Calculated properties

In the lab, NiGa2O4 (alloy, Fd-3m) shows a band gap of 3.8 eV (film, spectroscopic ellipsometry).
Task: estimate the r2SCAN result for F substituting for O (next to 3 Ga and 1 Ni) in NiGa2O4 [Imma] (1 in 16) (remark: not the ground state; doubtful: the moment doesn't fit the electron count, so bands are partly filled on this k-mesh).
Answer: calculated maximum gap around the Fermi energy 1.047 eV and calculated energy gap between occupied and unoccupied states 0.000 eV